How well do first-principles methods describe C2H9N4O4PS (P-1)?

Volume. Calculations give 9.93 Å³/atom with r2SCAN+rVV10. In the lab it is 10.34 Å³/atom (295 K, diffraction).